Simulation summary

## NiO6SeSr (P312), under 6 GPa
SG4 results
remark: doubtful
average high-frequency dielectric constant: 5.828
directionally averaged long-wavelength refractive index: 2.414

## chalcopyrite CuInS2, -1% (100) biaxial strain
B3LYP results
volume per atom: 22 A^3/atom
measured: unstrained CuInS2 (I-42d): volume = 21.04 Å³/atom (diffraction)

## Mg2O3Zn (Immm), under 4 GPa
r²SCAN results
a: 2.968 Å
b-axis lattice constant: 4.190 Å
cell length c: 8.894 Å
calculated density: 4.863 g/cc
average nearest-neighbour interatomic distance: 2.080 Å
shortest Zn nearest-neighbour distance: 2.095 Å

## As4CuZr2 (P-4m2), -1.5% (001) biaxial strain
r2SCAN+SOC results
volume per atom: 18 A^3/atom

## Al2LaZn2 (I4/mmm)
LDA results
softest optical mode frequency at q = 0 (negative if unstable): 96.47 cm-1

## Nowotny–Juza LiPZn, under 6 GPa
PET-MAD-S 1.6 (machine-learned potential) results
volume per atom: 14 A^3/atom
measured: LiPZn (F-43m) at ambient pressure: volume = 16.08 Å³/atom (diffraction)

## A15 PdTi3
HISS results
computed electronic band gap: 0.0 eV

## ordered Mg0.25Cd0.75Te0.5S0.5 (Fmm2)
AM05 results
bulk elastic modulus: 46 GPa

## Al2HfTa (Cmmm)
r²SCAN results
remark: without LO-TO splitting
top zone-centre optical mode: 329 cm-1

## ordered Mg0.4Zn0.6O (I-4m2), -3% (001) biaxial strain, out-of-plane dimension fixed
HSE results
computed lowest direct bandgap: 3.255 eV
measured: Mg0.4Zn0.6O (alloy, wurtzite, P63mc): optical gap = 4.35 eV (film, 298 K, approximate, excitonic absorption edge, barrier layers, optical transmittance)

## ordered Ba0.5Ca0.5SnO3 (Imm2)
GGA-PBEsol results
enthalpy of formation: -2.3 eV atom⁻¹

## Cl3NaSn (Cmc21), cell parameters taken from NaSnBr3
r2SCAN+rVV10 results
remark: without LO-TO splitting
top zone-centre optical mode: 244 cm-1

## CdRhRuSn (F-43m), cell parameters taken from RuRhZnSn
SOGGA11 results
remark: without LO-TO splitting
top zone-centre optical mode: 214 cm-1

## Cu3Pt (R-3m)
EAM (force field) results
remark: without LO-TO splitting
top zone-centre optical mode: 266 cm-1

## Re3S3SeTe2 (Cm)
HSE06+D3(BJ) results
remark: doubtful: it includes the strain energy of another functional's geometry
enthalpy of formation: -0.3 eV atom⁻¹

## TiW3 (P4/mmm)
GGA-PBEsol results
C13: 206.6 GPa
C33: 399.7 GPa
C44: 79.66 GPa
Poisson's ratio (Voigt–Reuss–Hill average): 0.354
isotropic aggregate V_P: 4.881 km/s
transverse sound velocity v_t of the polycrystalline aggregate: 2.321 km/s